{"formula": "Cd₆Se₅Te", "sg": "R3, No. 146", "xc": "HSEsol", "calculated bandgap energy [eV]": 1.49}
{"formula": "CuGaSSe", "sg": "Cc", "xc": "HSE06+D3(BJ)-ATM", "calculated smallest direct gap [eV]": 1.529, "experiment": "CuGaSSe (I-42d): optical gap = 1.92 eV (temperature not clearly stated, probably 77 K, absorption)"}
{"formula": "Ag₂PdSn", "sg": "Pm, No. 6", "case": "-1.5% (100) biaxial strain", "xc": "DFT (r2SCAN)", "unit-cell edge length a [angstrom]": 5.325, "unit cell dimension b [angstrom]": 4.654, "unit-cell parameter c [angstrom]": 5.730, "density ρ [g cm⁻³]": 10.32, "mean NN distance [angstrom]": 2.779, "shortest center-to-vertex distance in the Sn coordination polyhedron [angstrom]": 2.736}
{"formula": "TiTaWSi6", "sg": "P2", "case": "+3% uniaxial strain along [001], other dimensions held", "xc": "DFT (r2SCAN)", "mean NN distance [angstrom]": 2.543, "shortest center-to-vertex distance in the W coordination polyhedron [angstrom]": 2.572, "maximum distance from W to its first-shell neighbors [angstrom]": 2.828}
{"formula": "ordered MoS₀.₅Se₁.₅", "sg": "P3m1, No. 156", "case": "+0.75% (0001) biaxial strain", "xc": "SevenNet-0+D3(BJ) (machine-learned potential)", "volume [Å³ per atom]": 19.6}
{"formula": "TiReSe4", "sg": "P-6m2", "xc": "PBE+D3(BJ)", "net magnetization [μB per atom]": 0.07}
{"formula": "TaWS3Se", "sg": "P3m1", "case": "+2% biaxial strain in the (0001) plane, other dimensions held", "xc": "DFT-LDA", "DOS near E_F (about ±0.2 eV) [states/eV per atom]": 0.429}
{"formula": "CoPd", "sg": "P3̄m1, No. 164", "xc": "MACE-MPA-0 (machine-learned potential)", "volume [Å³ per atom]": 13.3}
{"formula": "CeMg", "sg": "Pm3̄m, No. 221", "case": "+2.4% uniaxial strain parallel to [001]", "xc": "DFT (PBE)", "remark": "doubtful", "DOS near E_F (about ±0.2 eV) [states/eV per atom]": 2.875}
{"formula": "Ti3VO8", "sg": "Cm", "case": "-1% biaxial strain in the (001) plane", "xc": "MACE-MPA-0 (machine-learned potential)", "E_strained − E_unstrained [meV per atom]": 1.002, "mean in-plane stress (negative in compression) [GPa]": -1.148}
{"formula": "HfMoO₆Ti", "sg": "Imm2, No. 44", "xc": "DFT (PBE)", "volume [Å³ per atom]": 10.2}
{"formula": "AlCNi₃", "sg": "Pm3̄m, No. 221", "case": "-2.25% (001) biaxial strain", "xc": "MACE-MPA-0 (machine-learned potential)", "volume [Å³ per atom]": 10.4}
{"formula": "CaH₂I₂K₂", "sg": "P4/mmm, No. 123", "xc": "WC", "calculated bandgap energy [eV]": 3.38}
{"formula": "Si5C7", "sg": "Cm", "xc": "DFT (r2SCAN)", "DOS near E_F (about ±0.4 eV) [states/eV per atom]": 0.085}
{"formula": "BiSb3Se4Te2", "sg": "Pm", "case": "+3% biaxial strain in the (001) plane", "xc": "HSEsol", "calculated bandgap energy [eV]": 0.47}
{"formula": "Al₂CdGeO₆", "sg": "R3, No. 146", "case": "shear strain of +0.75% between the [11̄00] and [112̄0] directions", "xc": "PBE+D3(BJ)", "calculated bandgap energy [eV]": 2.51}
{"formula": "ordered WS₁.₇₅Se₀.₂₅", "sg": "P3m1, No. 156", "case": "+2.4% (0001) biaxial strain", "xc": "r²SCAN+rVV10", "E_strained − E_unstrained [meV per atom]": 19.05, "mean in-plane stress (negative in compression) [GPa]": 6.658}
{"formula": "CoMnNiPt", "sg": "Pmmm, No. 47", "case": "+3% (001) biaxial strain", "xc": "DFT (PBE)", "maximum distance from Ni to its first-shell neighbors [angstrom]": 2.686, "strain component in the direction normal to (001) [%]": -2.793}
{"formula": "S₅SeSn₂V", "sg": "P3m1, No. 156", "case": "-0.8% uniaxial strain parallel to [11̄00]", "xc": "HSEsol", "net magnetization [μB per atom]": 0.12}
{"formula": "rutile titanium(IV) oxide", "case": "+3% (110) biaxial strain", "xc": "DFT-LDA", "calculated smallest direct gap [eV]": 1.738, "experiment": "unstrained TiO2 (rutile, P42/mnm): smallest direct gap = 3.2 eV"}
{"formula": "Li₃O₁₂TaTe₄", "sg": "P1, No. 1", "xc": "DFT (PBEsol)", "calculated smallest direct gap [eV]": 3.113}
{"formula": "Fe₂Li₄O₅", "sg": "C2/c, No. 15", "xc": "DFT (r2SCAN)", "net magnetization [μB per atom]": 0.00}
{"formula": "C₃CrTa₂", "sg": "Immm, No. 71", "xc": "TPSS", "net magnetization [μB per atom]": 0.37}
{"formula": "Co₂O₉S₂", "sg": "Fdd2, No. 43", "xc": "PBE+U", "formation energy [eV per atom]": -1.00}
{"formula": "LiBSeTe", "sg": "Pmm2", "case": "on the lattice of LiBSTe", "xc": "DFT (PBEsol)", "mean NN distance [angstrom]": 2.195, "⟨d⟩ from the Se site to its 2 NNs [angstrom]": 2.021}
{"formula": "tantalum monoarsenide", "sg": "P6₃mc, No. 186", "xc": "SevenNet-l3i5 (machine-learned potential)", "volume [Å³ per atom]": 20.7}
{"formula": "HfO₆RuSr₂", "sg": "C2/m, No. 12", "xc": "MACE-MPA-0 (machine-learned potential)", "Voigt–Reuss–Hill shear modulus [GPa]": 53.47, "Young's modulus E in the Hill approximation [GPa]": 144.0, "isotropic Poisson ratio (VRH)": 0.347, "polycrystalline longitudinal sound velocity [km s⁻¹]": 5.753, "v_t (polycrystal) [km s⁻¹]": 2.785, "Debye temperature from elastic wave velocities [K]": 393.6}
{"formula": "Ba4P2FCl", "sg": "C2/m", "xc": "PET-MAD-S 1.6 (machine-learned potential)", "lowest ω_opt(Γ) (< 0 if imaginary) [1/cm]": -64.14}
{"formula": "Sr2GaSbO6", "sg": "Fm-3m", "case": "-1% biaxial strain in the (110) plane", "xc": "RPBE", "volume [Å³ per atom]": 13.1}
{"formula": "BBe₂F₂O₃Rb", "sg": "R32, No. 155", "case": "cell parameters taken from KBe₂BO₃F₂", "xc": "revPBE+D3(BJ)", "calculated bandgap energy [eV]": 6.61, "experiment": "unstrained BBe2F2O3Rb (R32): optical gap = 8.18 eV (UV absorption edge)"}
{"formula": "La2NiZnS6", "sg": "R-3", "xc": "PET-OMAD-S (machine-learned potential)", "Voigt–Reuss–Hill shear modulus [GPa]": 21.10, "Young's modulus E in the Hill approximation [GPa]": 57.93, "stiffness matrix element C11 [GPa]": 126.8, "stiffness matrix element C12 [GPa]": 73.48, "stiffness matrix element C13 [GPa]": 56.58, "stiffness matrix element C33 [GPa]": 82.52}
{"formula": "ordered GaSe₀.₂₅S₀.₇₅", "sg": "P3m1, No. 156", "case": "under biaxial strain of +1.5% in the (0001) plane, other dimensions fixed", "xc": "r²SCAN+D3(BJ)", "m_e* [m_e]": 0.21}